First-principles data

alpha-SnSe in Pnma by rev-vdW-DF2 → volume 27.2 Å³ per atom [measured: SnSe (Fm-3m): volume = 27.27 Å³/atom (diffraction)]
Y2AlN3 in P-3m1, at 10 GPa by PET-OMat-S (machine-learned potential) → volume 12.0 Å³ per atom
Sb4CoNi3O12 in P-1 by PBE+U → volume 11.9 Å³ per atom
Ta3W5 in Pmmm by EAM (force field) → volume 16.5 Å³ per atom
AlGaSc$_{2}$O$_{6}$ in Cm by vdW-DF-cx → volume 11.1 Å³ per atom
FeAuOTe in Cmme by PBE → volume 19.3 Å³ per atom
tetragonal RbCd$_{2}$AsS in I$\bar{4}$m2 by PET-OMAD-S (machine-learned potential) → volume 31.3 Å³ per atom
B1 zinc monoxide by LDA → volume 9.3 Å³ per atom [measured: ZnO (P63mc): volume = 11.80 Å³/atom (diffraction)]